According to DFT (r2SCAN), a (20-1) slab of Ba2BiTaO6 (C2/m, #12) has a surface energy per unit area of 0.71 J/m2. According to r2SCAN+rVV10, BiAuMo2O8 (C2/m) has an atomic volume of 13.2 A^3/atom. At the DFT (r2SCAN) level, a (11-2) slab of Cu5GeO4 (P2_1/c, #14) (remark: perhaps lowered by a distortion) shows a surface energy per unit area of 0.57 J/m2. At the DFT (r2SCAN) level, the (101) surface of GaAl2N3 (Cm) shows a surface energy per unit area of 2.23 J/m2. At the r2SCAN+rVV10 level, Ag2CdSiO4 (I-4, #82) shows a heat of formation of -1.49 eV per atom. According to DFT (r2SCAN), orthorhombic CaHfO3 (Pnma) has a STH binding energy of 0.661 eV and a separation between the STH level and the top of the valence band of 1.89 eV. According to r2SCAN+rVV10, CdBiSb (C2/m, #12) has a heat of formation of 0.10 eV per atom. According to DFT (r2SCAN), Mg4Rh7Ge6 (Im-3m) has a modulus of rigidity of 59 GPa and an elastic modulus (E) of 157 GPa. According to DFT (r2SCAN), AlZr3N2 (P6_3/mmc, #194) has an elongation of the equilibrium morphology of 1.38, a flatness of the minimum-surface-energy crystal shape of 1, a percentage of total facet area from the dominant form in the equilibrium morphology of 48 %, a ⟨γ⟩_Wulff of 1.83 J/m2, an energy of formation of a 5 nm nanocrystal of -1.220 eV per atom and a sphericity of the Wulff shape of 0.91. At the r2SCAN+rVV10 level, the (301) surface of Sc8Te (I4/mmm) shows a surface energy per unit area of 1.03 J/m2. According to DFT (r2SCAN), Zr6Ga2O (Fm-3m, #225) has a D_calc of 6.85 g/cc, a decomposition energy ΔEd (compound minus competing phases) of 138 meV/atom and a cohesive energy of 5.62 eV per atom. According to r2SCAN+rVV10, a (30-1) slab of YSc3O6 (P2_1/m, #11) has a surface energy per unit area of 1.42 J/m2. At the the study of adsorption in HSE06+D4 (starting from r2SCAN's structures) level, a (110) slab of kesterite Ag2ZnGeS4 shows a HSE06-D4 adsorption energy of CO of -0.52 eV. According to DFT (r2SCAN), Mg3Ga2Se6 (R3) has a heat of formation of -1.09 eV per atom. At the DFT (r2SCAN) level, NaTbSi2O6 (P-1) shows an atomic volume of 14.1 A^3/atom. According to DFT (r2SCAN), Y6Te5Se (C2/m) has a heat of formation of -1.61 eV per atom. At the DFT (r2SCAN) level, a neutral Cu vacancy in chalcostibite-type CuSbSe2 shows a vacancy-induced Δμ_tot of 0.00 Bohr magnetons. According to DFT (r2SCAN), Mn31TcN32 (I4/mmm, #139) has a magnetization M of 0.02 μ_B/atom. At the RPBE level, a (114) slab of LiSc4Pt3 (I4/mmm, #139) (slab: large) shows a S adsorption energy (RPBE) of -2.88 eV. According to hybrid DFT (HSE06), CaTi2SnO6 (Amm2, #38) has a calculated E_gap of 2.89 eV. At the hybrid DFT (HSE06) level, Tl3GeTe3 (P-1) shows a calculated E_gap of 1.02 eV. According to hybrid DFT (HSE06), Ag2In2GeSe6 (Cc, #9) has a calculated minimum direct band gap of 1.36 eV and a calculated band gap with SOC of 1.34 eV. Experimentally, it has a band gap of 1.55 eV (300 K, optical absorption edge) and an optical gap of 1.55 eV (single crystal, 300 K). According to DFT (r2SCAN), ScNi3Si2 (C2/m, #12) (remark: the magnetic order is undecided) has a magnetization M of 0.04 μ_B/atom. At the DFT (LDA) level, Sc2CoCuSn2 (P3m1, #156) shows a magnetization M of 0.00 μ_B/atom. At the DFT (r2SCAN) level, CaGe3O4 (P-62c, #190) shows an electronic part of the relative permittivity at the r²SCAN level of 5.17. At the DFT (r2SCAN) level, a (10-14) slab of KLaO2 (R-3m, #166) shows a surface energy per unit area of 0.51 J/m2. According to DFT (r2SCAN), Cd15Be8NbO24 (P1, #1) has a magnetization M of 0.00 μ_B/atom. According to r2SCAN+rVV10, the (010) surface of HfGeTe4 (Cmc21) has a semilocal EA of 4.20 eV and an E_vac − E_VBM (semilocal DFT) of 4.54 eV. At the DFT (r2SCAN) level, La3Ge2Si2 (Immm) shows a compression modulus of 75 GPa. At the DFT (r2SCAN) level, MgPtIn (F-43m) shows a lowest energy change on exchanging the positions of two dissimilar atoms of 0.22 eV. According to the study of adsorption in HSE06+D4 (starting from r2SCAN's structures), a (010) slab of LaYO2(O2) (Cm, #8) has an adsorption energy ΔE_F calculated with HSE06+D4 of -0.081 eV. According to DFT (r2SCAN), Y7Pt2Se2 (Imm2) has an atomic volume of 25.6 A^3/atom.